Calculated properties

Crystal & Space group & Case & Method & Remark & Magnetic moment per atom [μB/atom] & expt. \\
\hline
KNbV2O8 & R-3, No. 148 & - & PBE+U & - & 0.00 & - \\
KAg7Mn2O6 & C2/m, No. 12 & - & DFT-r2SCAN & - & 0.48 & - \\
Pt3Ni4 & C2/m, No. 12 & FM spin arrangement & DFT-r2SCAN & - & 0.63 & - \\
LaVZn2 & P4/mmm & - & DFT-PBEsol & not the ground state & 0.44 & - \\
Mn2Rh3Ni3 & P-4m2 & - & DFT-PBEsol & - & 0.80 & - \\
GdZnGe & P63/mmc, No. 194 & - & PBE+U & - & 0.00 & - \\
SrMnCO2 & Pmmm, No. 47 & - & HSEsol & - & 0.00 & - \\
Li2MnTiF8 & I-4, No. 82 & - & DFT-r2SCAN & - & 0.42 & - \\
Fe2CoNi & Pmmm, No. 47 & - & DFT-PBE & - & 1.65 & - \\
NiFe & Pm-3m, No. 221 & - & PW91 & - & 1.74 & NiFe (alloy, Fm-3m): saturation moment per atom = 1.64 μB (magnetic induction) \\
Ag2Cr9O19 & C2/m, No. 12 & - & PBE+U & - & 0.60 & - \\
RhCo & Pm-3m, No. 221 & - & rSCAN & - & 1.64 & - \\
SbVS4 & P3m1, No. 156 & -3% isotropic strain within the (0001) plane & vdW-DF-cx & - & 0.15 & - \\
CCTO (CCTO) & - & -0.75% isotropic strain within the (001) plane & DFT-PBE & - & 0.15 & - \\
γ-nickel & - & - & DFT-PBEsol & - & 0.59 & saturation moment per atom = 0.604 μB (extrapolated to 0 K) \\
CoIrAl2 & P4/mmm, No. 123 & - & DFT-PBEsol & - & 0.04 & - \\
VPtS2Se2 & Pm, No. 6 & - & DFT-PBE & - & 0.16 & - \\
VNbS2Se2 & P3m1 & on the lattice of MoNbS2Se2 & vdW-DF-cx & - & 0.14 & - \\
MoCuCo2 & P4/mmm, No. 123 & in the unit cell of TaCuCo2 & WC & - & 0.00 & - \\
TiFePt3Ni3 & P-4m2, No. 115 & - & DFT-PBEsol & - & 0.66 & - \\
NaY2FeO6 & R-3, No. 148 & - & PBEsol+U & - & 0.30 & - \\
VPtSe2Te2 & Pm, No. 6 & - & PBE+D3(BJ) & - & 0.17 & - \\
VNbO4 & I-4m2, No. 119 & +1% isotropic strain within the (100) plane & DFT-PBE & - & 0.31 & - \\
CrN & I4/mmm & - & BLYP & - & 0.00 & - \\